Within mBEEF, Zr2Si (space group I4/mcm) (+1.6% biaxial strain in the (001) plane) is found to have a V/N of 19.6 A^3/atom. In experiments on unstrained Zr2Si (I4/mcm), the volume is 19.29 Å³/atom (diffraction).

Within hybrid DFT (HSE06), MgAg2GeTe4 (space group I-42m, No. 121) is found to have a theoretical electronic band gap of 0.82 eV.

rock-salt InP (space group Fm-3m, No. 225) was studied in revTPSS, where its D(E) averaged from about 0.2 eV below to about 0.2 eV above E_F equals 0.526 states/eV per atom and its average Fermi velocity equals 7.185 10⁵ m/s.

MgO (space group Fm-3m) (+1.5% shear strain between [001] and [110]) was studied in DSH, where its theoretical direct band gap equals 8.405 eV. Experiment gives unstrained MgO (Fm-3m) a band gap of 7.7 eV (approximate).

K5H4Cl (space group Immm, No. 71) (constrained to the Rb5H4Cl lattice) was studied in SevenNet-0 (machine-learned potential) (remark: without LO-TO splitting), where its maximum zone-center phonon frequency (no LO-TO splitting) equals 492 cm-1.

ordered AgIn0.5Ga0.5 (space group P4/mmm, No. 123) was studied in r2SCAN+rVV10, where its heat of formation equals 0.05 eV/atom.

Within rev-vdW-DF2, Zr4C3N (space group Pm-3m) (on the lattice of Ti4C3N) is found to have a D(E) averaged from about 0.2 eV below to about 0.2 eV above E_F of 0.173 states/eV per atom.

Within DFT (r2SCAN), MnBeZn2O4 (space group I-42m, No. 121) (constrained to the MgBeZn2O4 lattice) is found to have a magnetization M of 0.62 μ_B/atom.